DFT results

* pyrophyllite dehydroxylate (Al2Si4O11), +0.75% [010] uniaxial strain: HSE06+D3(BJ) cell volume per atom 13 Å^3/atom [lab value: unstrained Al2Si4O11 (P-1): volume = 13.02 Å³/atom (diffraction)]